Simulation summary

1. trigonal PbSiCSn (P3m1): DFT-PBE (remark: doubtful: it includes the strain energy of another functional's geometry) ΔHf 0.48 eV/atom
2. orthorhombic CdZnGeO₄ (Pmc2₁): HSE06@PBE theoretical smallest valence-to-conduction band gap at the same k-point 2.640 eV
3. Cs2S3 (Cmc21): DFT-r2SCAN electron band mass 0.68 m_e
4. orthorhombic HfWO₅ (Pmn2₁): RPBE (remark: doubtful: it includes the strain energy of another functional's geometry) ΔHf -2.45 eV/atom
5. orthorhombic Zr₃WRu₂Si₃ (Amm2), (001) plane strained biaxially by +3%: PET-OMAD-S (machine-learned potential) volume per atom 16.4 Å^3/atom
6. HoOs2Sn2 (I4/mmm): DFT-PBEsol electronic DOS in a window of about ±0.2 eV centered on the Fermi energy 1.486 states/eV per atom, degree of spin polarisation around EF -46.43 %, largest single-site spin moment (m_max) 3.491 μ_B
7. GaS (P63/mmc), started as NiAs type: PBE+D3(BJ) electronic DOS in a window of about ±0.2 eV centered on the Fermi energy 0.284 states/eV per atom, mean magnitude of the group velocity on the Fermi surface 8.320 10⁵ m/s, energy per atom referenced to the P63mc structure 245.3 meV atom⁻¹
8. tetragonal ordered LiFeP₀.₅As₀.₅ (P4mm), ferromagnetic (110) planes stacked antiferromagnetically: DFT-PBE volume per atom 14.0 Å^3/atom
9. tetragonal InAuO (P-42m): SevenNet-l3i5 (machine-learned potential) volume per atom 19.7 Å^3/atom
10. orthorhombic ordered Sc₀.₅Ga₀.₅N (Imma): revPBE (remark: doubtful: it includes the strain energy of another functional's geometry) energy relative to the R-3m ordering 19.17 meV atom⁻¹
11. BiAsS4 (I41/a): DFT-PBEsol volume per atom 22.4 Å^3/atom
12. HfZr5Au2Ag (Fmm2), +1.5% biaxial strain in the (001) plane: DFT-PBEsol volume per atom 20.5 Å^3/atom
13. Hf2TiVN4 (P4mm), -2.4% uniaxial strain along [100]: DFT-PBEsol electronic DOS in a window of about ±0.2 eV centered on the Fermi energy 0.492 states/eV per atom, strain energy 8.397 meV atom⁻¹, σ (uniaxial, tension positive) -10.41 GPa
14. orthorhombic SrPbTi₂O₆ (Imm2), uniaxial strain ∥ [001]: +1.5%: MACE-MPA-0 (machine-learned potential) volume per atom 12.8 Å^3/atom
15. cubic PtMnSb (F-43m): DFT-PBEsol volumetric mass density 10.67 g/cm^3, average nearest-neighbor distance 2.659 Å, unit cell dimension a 6.140 Å, mean bond length between the Pt site and its 8 nearest neighbours 2.659 Å; vs measured: density = 10.38 g/cm³ (C1b, slowly cooled from 850 C, ordered), a = 6.221 Å (295 K, powder X-ray diffraction)
16. trigonal AgPd₂AuSn₂ (P3m1): MACE-MPA-0 (machine-learned potential) elastic modulus C11 126.2 GPa, elastic modulus C12 97.18 GPa, elastic modulus C13 73.05 GPa, elastic modulus C33 112.5 GPa, elastic modulus C44 9.77 GPa